Calculated properties

Calculations on chalcostibite CuSbS2 (Pnma) (at 8 GPa) with PET-OMat-S (machine-learned potential) yield an average volume per atom of 18.9 Å3/atom. As measured, CuSbS2 (Pnma) at ambient pressure has a volume of 20.70 Å³/atom (diffraction).
Calculations on tetragonal Mg<sub>2</sub>HgZn<sub>2</sub>Se<sub>5</sub> (I-4m2) (at p = 1.5 GPa) with DFT-r2SCAN yield an average volume per atom of 24.8 Å3/atom.